First-principles data

- Sc2RhIn (P4/mmm): r²SCAN with spin-orbit coupling k-space separation of the Weyl nodes closest to the Fermi level (r2SCAN) 0.00 Å⁻¹
- MgBr2 (P-3m1): r²SCAN+U heat of formation -1.72 eV atom⁻¹; vs experimental value: formation enthalpy = -524.2 kJ/mol (powder, 298 K, solution calorimetry)
- Lu₃CuO₆ (P1̄): strained cells' levels (r²SCAN, without spin-orbit coupling) hole deformation potential Ξh 3.0 eV
- YMgTl (P6₃/mmc): r2SCAN ρ_calc 6.97 g/cc, ΔE vs. competing phases 64 meV per atom, cohesive energy Ec 3.03 eV atom⁻¹, density of states at the Fermi level 0.18 per eV per atom